AuRb4ICl2 in P2/m by r²SCAN -> mean nearest-neighbour (NN) distance of rubidium for a coordination number of 6 3.455 Å
AuPdPtZr in Pmmm by HSE (remark: doubtful: it relaxed to a cell whose proportions differ from the given one's by over 8%) -> V/N 16.8 Å^3/atom
InAuSe2 in R3m by vdW-DF-cx -> V/N 23.1 Å^3/atom
D022 vanadium trialuminide, uniaxial strain ε = +0.8% along [100] by MACE-MPA-0 (machine-learned potential) -> strain-induced change in total energy 0.245 meV atom⁻¹, applied uniaxial stress (σ > 0 for tension) 0.691 GPa
Al3Ir4W in P4/mmm by GGA-PBEsol -> V/N 13.7 Å^3/atom
gallium nitride (GaN) in R3m by HSE -> calculated band gap 3.08 eV [measured: GaN (phase not stated): band gap = 3.5 eV (direct, at low temperature)]
ZrHfAsP in P63mc by GGA-PBEsol -> lowest q = 0 optical phonon frequency ν_opt (minus sign if imaginary) 86.06 cm⁻¹, 300 K lattice-scattering resistivity in the basal plane 20.11 μΩ·cm, phonon-limited resistivity along the c axis at 300 K 28.97 μΩ·cm, λe-ph 0.151, electronic mean free path ℓ at 300 K 14.93 nm
Au2Cu2SnIn in I4mm by r²SCAN -> DOS near EF (about ±0.2 eV) 0.278 states/eV per atom
TiMoSi2 in Immm by r²SCAN -> V/N 14.3 Å^3/atom
HgCdSeTe in R3m, biaxially strained by +2% in the (0001) plane by r²SCAN (remark: without LO-TO splitting) -> highest optical phonon frequency at Γ 165 cm⁻¹
3R-MoS2 in R3m, -1.5% uniaxial strain along [11-20] by PBEsol+DMFT -> largest screened d-shell local moment in the paramagnetic phase 0.059 μB, maximum instantaneous local moment of a d shell 1.726 μB
CaLaS2 in P4/mmm by GGA-PBEsol -> calculated band gap 0.00 eV
gallium oxide (Ga2O3) in Pnma, at the lattice parameters of Sc2O3 by HISS (remark: doubtful: the cells may differ in a second way, such as a distortion that only some of them made, so their differences needn't come from the stated change) -> calculated smallest valence-to-conduction band gap at the same k-point 3.754 eV [measured: unstrained Ga2O3 (β, C2/m): smallest direct gap = 4.9 eV (ARPES)]
CuLuO2 in P63/mmc, biaxially strained by -0.5% in the (10-10) plane by DD-RSH-CAM -> calculated smallest valence-to-conduction band gap at the same k-point 5.221 eV
10H-silicon carbide in P3m1, uniaxial ε_[0001] = +1%, ε⊥ = 0 by r²SCAN (remark: without LO-TO splitting) -> highest optical phonon frequency at Γ 947 cm⁻¹ [measured: unstrained SiC (3-layer polytype, F-43m): highest zone-centre phonon = 795 cm⁻¹ (Raman)]
IrKSe2 in P-3m1 by r²SCAN -> conduction-band effective mass 0.38 m0
NbTaHf in I4mm by GGA-PBEsol -> DOS near EF (about ±0.2 eV) 1.369 states/eV per atom, average electron speed at the Fermi level 3.637 10⁵ m/s, polycrystalline shear modulus in the Voigt-Reuss-Hill approximation 48.52 GPa, Hill-averaged Young's modulus 131.4 GPa, elastic tensor component C11 228.5 GPa, elastic tensor component C12 103.9 GPa
CdAgLaSb2 in P3m1 by PET-OMAD-S (machine-learned potential) -> enthalpy of formation -0.52 eV per atom
Ag2AsPN4 in I-4 by GGA-PBEsol (remark: doubtful) -> mh* (harmonic average over directions) 1.421 m0
SnTi2Mg in P4/mmm by WC -> DOS near EF (about ±0.2 eV) 1.029 states/eV per atom, average electron speed at the Fermi level 2.962 10⁵ m/s
C6Br4O6Ru2 in C2/m, at 0.5 GPa by r2SCAN+rVV10 -> calculated smallest valence-to-conduction band gap at the same k-point 2.588 eV
Cd4SSe2Te in R3m, biaxially strained by +2% in the (10-10) plane by GGA-PBEsol -> V/N 29.2 Å^3/atom
PtSn2Zr2S10 in P-3m1, 1 GPa by rVV10 (remark: without LO-TO splitting) -> highest optical phonon frequency at Γ 344 cm⁻¹
hcp vanadium by r²SCAN -> ρ 6.184 g/cm^3, mean distance to the closest neighbouring atom 2.602 Å, cell length a 2.602 Å, c lattice constant 4.666 Å, shortest V nearest-neighbor distance 2.602 Å [measured: V (Im-3m): density = 5.98 g/cm³ (single crystal, 298 K, X-ray diffraction)]